First-principles data

Experiment gives Na2H4BO4Cl (P4/nmm) a volume of 10.64 Å³/atom (diffraction). DFT-PBEsol gives Na2H4BO4Cl (P4/nmm) a cell volume per atom of 10 Å³ per atom.
DFT (r2SCAN) predicts that Co3RuSi8 (No. 65) has a cell volume per atom of 13 Å³ per atom.
DFT (LDA) predicts that Ga5PAs4 (No. 44) (+3% equibiaxial strain in (001)) has a cell volume per atom of 23 Å³ per atom.
hybrid DFT (HSE06) predicts that HfMnIrGe (F-43m) has a cell volume per atom of 15 Å³ per atom.
DFT (r2SCAN) gives SnZrLaKO6 (No. 82) (-1% equibiaxial strain in (110)) a cell volume per atom of 13 Å³ per atom.
Experiment gives NiS2 (Pa-3) a volume of 15.24 Å³/atom (135 K, diffraction). HSE06+D3(BJ) gives NiS2 (No. 166) (remark: doubtful: it relaxed to a cell whose proportions differ from the given one's by over 8%) a cell volume per atom of 18 Å³ per atom.
Measurements on C6H4ClNO2 (P1) at ambient pressure find a volume of 11.08 Å³/atom (90 K, diffraction). rVV10 gives C6H4ClNO2 (No. 1) (4 GPa) a cell volume per atom of 9 Å³ per atom.
Experimentally, C10H7F2N3O (P-1) at ambient pressure has a volume of 10.66 Å³/atom (294 K, diffraction). r2SCAN+D3(BJ) predicts that C10H7F2N3O (No. 2) (1.5 GPa) has a cell volume per atom of 9 Å³ per atom.
DFT (r2SCAN) gives In2ZrSc3C2 (No. 164) a cell volume per atom of 19 Å³ per atom.
PET-OMAD-S (machine-learned potential) gives GaSb-I (-2.4% equibiaxial strain in (001)) a cell volume per atom of 28 Å³ per atom.
r2SCAN+D3(BJ) gives ZrHfSTeSe2 (No. 6) (-2.25% equibiaxial strain in (100)) a cell volume per atom of 25 Å³ per atom.
DFT (r2SCAN) predicts that Sn4CuAuPd4 (No. 6) (ε_[010] = +1.2%, uniaxial) has a cell volume per atom of 19 Å³ per atom.
DFT (r2SCAN) predicts that CdCa2BaSi2O8 (No. 164) has a cell volume per atom of 14 Å³ per atom.
DFT (r2SCAN) gives CaLaY2Te4 (P2/m) (-0.8% uniaxial strain along [001]) a cell volume per atom of 31 Å³ per atom.
hybrid DFT (HSE06) gives LuCoGaO4 (Cm) a cell volume per atom of 12 Å³ per atom.
vdW-DF2 predicts that Fe4La2AsPN2 (No. 38) (FM state) has a cell volume per atom of 15 Å³ per atom.
hybrid DFT (HSE06) gives YLaNa2Se4 (No. 10) a cell volume per atom of 27 Å³ per atom.
hybrid DFT (HSE06) gives SnAlV4 (No. 97) a cell volume per atom of 16 Å³ per atom.
PET-OMat-S (machine-learned potential) predicts that In3BAs4 (No. 166) (6 GPa) has a cell volume per atom of 19 Å³ per atom.
PET-OMAD-S (machine-learned potential) predicts that Co2LiSbSe4 (No. 121) (-1% equibiaxial strain in (001)) has a cell volume per atom of 22 Å³ per atom.
HSE06+D3(BJ) gives BaBiTe2F (C2/m) a cell volume per atom of 30 Å³ per atom.
Experiment gives C6H5ClN2 (P-1) a volume of 12.61 Å³/atom (123 K, diffraction). PET-MAD-S 1.6+D3(BJ) (machine-learned potential) gives C6H5ClN2 (No. 2) a cell volume per atom of 11 Å³ per atom.
OFR2 predicts that Sc2MgSiSe6 (No. 148) has a cell volume per atom of 22 Å³ per atom.
optPBE-vdW gives FeAl6Ge2 (P-62m) a cell volume per atom of 16 Å³ per atom.